DFT results

According to r2SCAN, ordered In0.8Ga0.2Sb0.4As0.6 (Cm, #8) (+1% biaxial strain in the (100) plane) has a longest distance from Sb to its first shell of neighbours of 2.839 Å and a strain normal to the (100) plane of -0.623 %.
According to PET-MAD-S 1.6 (machine-learned potential), Au4NbMg3 (P4/mmm, #123) has a bulk modulus of 94 GPa.
According to HSE06, ordered Cd0.25Hg0.25Zn0.5S (I-42m, #121) has a density of 5.229 g/cm³, a mean distance to the nearest neighbour of 2.412 Å, a lattice constant a of 5.631 Å, a lattice constant c of 11.46 Å and a mean distance from the Cd site to its 4 nearest neighbours of 2.534 Å.
According to HSE06, FeCaSb2O6 (R3, #146) (remark: doubtful: the cell isn't fully relaxed) has a volume of 14 Å³ per atom.
At the DD-RSH-CAM level, β-PbO (-1% uniaxial strain along [010]) shows a calculated band gap of 3.2 eV. In experiments on unstrained PbO (Pbcm), the band gap is 2.7 eV (at an unstated temperature).
At the PBEsol level, GaHg2RbTe4 (I222, #23) (on the lattice of RbHg2InTe4) shows a shear modulus (Hill average) of 7.41 GPa, a Young's modulus (Hill average) of 18.48 GPa, a Poisson's ratio (Hill average) of 0.247, a longitudinal speed of sound in a polycrystal of 1.919 km/s and a transverse speed of sound in a polycrystal of 1.112 km/s.
At the PBEsol level, ZnPdCo2Sc4 (R-3m, #166) (spins alternating (10-10) planes) shows a magnetic moment of 0.0 μB per atom.
At the PBEsol level, Li3N (P6/mmm) (-2.4% biaxial strain in the (0001) plane) shows a strain normal to the (0001) plane of 0.230 %.
According to HSE06, Al4NiPtAgIr (Pmmm, #47) has a volume of 14 Å³ per atom.
At the PBEsol+DMFT level, TaNbGe (I4/mmm, #139) shows a largest lasting moment of a d shell in the paramagnet of 0.091 μB, a largest instantaneous moment of a d shell of 1.744 μB and a mass enhancement of the quasiparticles of 1.090.
According to HSE06, BaVO2H (P4/mmm) has a formation energy of -2.3 eV per atom.
According to PBEsol, Na2CN2 (C2/m) (+2% biaxial strain in the (001) plane) has an electron effective mass of 0.74 electron masses.